{"compound": "In₅Al₃P₄Sb₄", "space_group": "R3m", "method": "PET-OMAD-S (machine-learned potential)", "heat of formation [eV atom⁻¹]": -0.15}
{"compound": "EuAuP", "space_group": "I-4m2", "method": "r²SCAN", "heat of formation [eV atom⁻¹]": -1.01}
{"compound": "Sc₃AuGa₃Ge₂", "space_group": "P-62m", "method": "r²SCAN", "heat of formation [eV atom⁻¹]": -0.65}
{"compound": "Au₂In₂S₃Te", "space_group": "C2", "method": "HSE06", "heat of formation [eV atom⁻¹]": -0.37}
{"compound": "V₆MnCo", "space_group": "Cmmm", "system": "Cmmm order", "method": "SOGGA", "remark": "doubtful: it includes the strain energy of another functional's geometry", "heat of formation [eV atom⁻¹]": -0.16}
{"compound": "MgCr₅S₈", "space_group": "F-43m", "method": "MACE-MPA-0 (machine-learned potential)", "heat of formation [eV atom⁻¹]": -0.76}
{"compound": "SnIrF₆", "space_group": "R-3", "method": "SevenNet-l3i5 (machine-learned potential)", "heat of formation [eV atom⁻¹]": -1.85}
{"compound": "CsCoCrO₄", "space_group": "Pmmn", "method": "PBE+U", "heat of formation [eV atom⁻¹]": -1.77}
{"compound": "Pt₂NiZn", "space_group": "I4/mmm", "system": "spins ferromagnetic", "method": "PBEsol", "heat of formation [eV atom⁻¹]": -0.30}
{"compound": "NbTaGe", "space_group": "P4/nmm", "method": "rSCAN", "remark": "doubtful: it includes the strain energy of another functional's geometry", "heat of formation [eV atom⁻¹]": -0.37}
{"compound": "tetradymite-type Bi₂SeTe₂", "method": "OFR2", "remark": "doubtful: it includes the strain energy of another functional's geometry", "heat of formation [eV atom⁻¹]": -0.33, "experiment": "formation enthalpy -101.6 kJ/mol (powder, 298 K, EMF of concentration cells)"}
{"compound": "Rb₂N₂F", "space_group": "C2/m", "method": "PET-MAD-S 1.6 (machine-learned potential)", "heat of formation [eV atom⁻¹]": -1.27}
{"compound": "SbS₂", "space_group": "C2/m", "system": "started as C2", "method": "r2SCAN+D3(BJ)", "heat of formation [eV atom⁻¹]": -0.33}
{"compound": "BaSr₂CaSn₂Ti₂O₁₂", "space_group": "R3m", "method": "r²SCAN", "heat of formation [eV atom⁻¹]": -2.96}
{"compound": "Sn2BiSbSe2S3", "space_group": "Cm", "method": "PBEsol", "heat of formation [eV atom⁻¹]": -0.35}
{"compound": "Nb₃Cu", "space_group": "P4/nmm", "method": "PET-OMat-S (machine-learned potential)", "heat of formation [eV atom⁻¹]": 0.04}
{"compound": "AuBiAs", "space_group": "P2₁3", "method": "PET-OMAD-S (machine-learned potential)", "heat of formation [eV atom⁻¹]": -0.02}
{"compound": "Mg₂BeCd₂HgS₆", "space_group": "Pm", "method": "PET-OMat-S (machine-learned potential)", "heat of formation [eV atom⁻¹]": -0.84}
{"compound": "CaAuHg₃", "space_group": "I4mm", "method": "PET-OMat-S (machine-learned potential)", "heat of formation [eV atom⁻¹]": -0.31}
{"compound": "MgAg₂SnS₄", "space_group": "P-42m", "method": "SevenNet-l3i5 (machine-learned potential)", "heat of formation [eV atom⁻¹]": -0.54}
{"compound": "GeSb2S4", "space_group": "I-4m2", "method": "r²SCAN", "heat of formation [eV atom⁻¹]": -0.15}
{"compound": "Nb₂Ru₃", "space_group": "I4/mmm", "method": "MACE-MPA-0 (machine-learned potential)", "heat of formation [eV atom⁻¹]": -0.10}
{"compound": "Cr₃Au", "space_group": "Pm-3n", "method": "AM05", "heat of formation [eV atom⁻¹]": 0.30}
{"compound": "Ag₂S₃", "space_group": "Immm", "method": "r2SCAN+SOC", "heat of formation [eV atom⁻¹]": 0.26}